Simulation summary

- wurtzite CdO (P6$_{3}$mc, hexagonal), +2% biaxial strain parallel to (11-20), zero out-of-plane strain: PBEsol calculated electronic band gap 0.00 eV; vs expt.: unstrained CdO (Fm-3m): optical gap 2.1 eV (mostly optical values, may exceed electronic gap)
- rock-salt AgCl, initial space group P21/m: PBEsol (remark: doubtful: it includes the strain energy of another functional's geometry) formation energy -0.41 eV atom⁻¹; vs expt.: formation enthalpy -127.07 kJ/mol, or -0.65849 eV/atom (cerargyrite, 298 K)
- cubic perovskite SrTiO$_{3}$, lattice fixed to that of BaTiO$_{3}$: HSEsol calculated lowest direct bandgap 3.429 eV; vs expt.: unstrained SrTiO3 (cubic perovskite, Pm-3m): smallest direct gap 3.75 eV
- Ni$_{6}$SbTe$_{2}$ (I4mm, tetragonal): LDA a-axis length 3.733 Å, c 18.67 Å, mass per unit volume 9.306 g/cm³, average nearest-neighbor distance ⟨d$_{NN}$⟩ 2.500 Å, smallest first-neighbour distance of tellurium 2.450 Å, largest Te–ligand distance in the first coordination shell 2.641 Å
- EuH$_{2}$ (Fm-3m, cubic): HSEsol calculated electronic band gap 0.00 eV; vs expt.: EuH2 (Pnma): band gap 1.85 eV (optical absorption)
- Cd2ZnTe3 (Imm2): PBEsol hole effective mass m$_{h}$* harmonically averaged over directions 0.161 m_e
- Na2PdI6 (I4/mmm, tetragonal): PET-OMat-S (machine-learned potential) atomic volume 37.6 Å³/atom
- Cs$_{2}$Ge$_{2}$Br$_{3}$I$_{3}$ (Cm, monoclinic): PBEsol a-axis length 8.139 Å, b 8.085 Å, c 11.40 Å, mass per unit volume 4.566 g/cm³, average nearest-neighbor distance ⟨d$_{NN}$⟩ 2.928 Å, ∠(a, c) of the conventional cell 90.57 degrees
- hexagonal CsMgCl3 (P63/mmc): GW (G0W0 from PBE) calculated lowest direct bandgap 7.736 eV; vs expt.: band gap 8.5 eV
- Pb$_{2}$TiCrO$_{6}$ (P4/mmm, tetragonal): PBE atomic volume 12.1 Å³/atom
- GaAlNAs (P3m1): PET-OMAD-S (machine-learned potential) (remark: without LO-TO splitting) highest-frequency Γ mode without LO–TO splitting 650 1/cm
- MnO$_{2}$ (P4$_{2}$nm, tetragonal): PBE calculated electronic band gap 0.47 eV; vs expt.: MnO2 (β): band gap 0.26 eV (thermal gap from intrinsic conduction, intrinsic conductivity vs temperature)
- La$_{2}$CoIn$_{5}$Ga$_{5}$ (I-4m2, tetragonal), -0.5% (100) biaxial strain: PBE N(E) within ~0.4 eV of E$_{F}$ 0.389 states/eV per atom, energy difference ΔE with respect to the unstrained lattice 0.252 meV atom⁻¹, half-trace of the in-plane stress tensor (compression negative) -0.363 GPa
- InGa7Se8 (P3m1): MACE-MPA-0+D3(BJ) (machine-learned potential) shear modulus (VRH average) 19.79 GPa, E$_{Hill}$ 49.57 GPa, C$_{11}$ 83.21 GPa, C$_{12}$ 26.16 GPa, C$_{13}$ 12.39 GPa, C$_{33}$ 47.58 GPa
- NaAu$_{3}$S$_{2}$ (Fd-3m, cubic): LDA formation energy -0.23 eV atom⁻¹
- ordered Ga$_{0.875}$Al$_{0.125}$P (P3m1, trigonal), -2% (0001) biaxial strain: GFN1-xTB (tight binding) atomic volume 21.7 Å³/atom
- TaSn3S7Se (P3m1): rev-vdW-DF2 N(E) within ~0.4 eV of E$_{F}$ 0.214 states/eV per atom
- L12 MnNi$_{3}$ (Pm-3m, cubic): MEAM (force field) atomic volume 11.3 Å³/atom; vs expt.: volume 11.60 Å³/atom (diffraction)
- ordered In$_{0.5}$Ga$_{0.5}$S (P6$_{3}$mc, hexagonal): PBE+D3(BJ) wavenumber of the lowest-lying optical phonon at the Brillouin zone centre (negative if imaginary) 21.33 1/cm
- ScGa$_{2}$Al$_{3}$N$_{6}$ (P3m1, trigonal): PET-OMAD-S (machine-learned potential) formation energy -1.20 eV atom⁻¹
- CdHg$_{3}$Zn$_{2}$Te$_{6}$ (P3m1, trigonal): SevenNet-l3i5 (machine-learned potential) C$_{44}$ 11.53 GPa, isotropic Poisson ratio (VRH) 0.342, polycrystalline longitudinal sound velocity 2.856 km s⁻¹, S-wave velocity of the polycrystalline material 1.400 km s⁻¹, Debye characteristic temperature from elastic data 144.0 K
- CaSrFeBiO$_{6}$ (F-43m, cubic), 4 GPa: PBEsol N(E) within ~0.2 eV of E$_{F}$ 0.336 states/eV per atom, near-E$_{F}$ spin polarization -82.17 %, highest spin magnetic moment among all atomic sites 2.208 μ_B
- GeSi3 (P-6m2), -0.75% biaxial strain in the (11-20) plane: PBEsol out-of-plane strain ε$_{⊥}$ for the (11-20) orientation 0.382 %
- Ga$_{5}$AlAs$_{6}$ (P31m, trigonal): PBEsol hole effective mass m$_{h}$* harmonically averaged over directions 0.113 m_e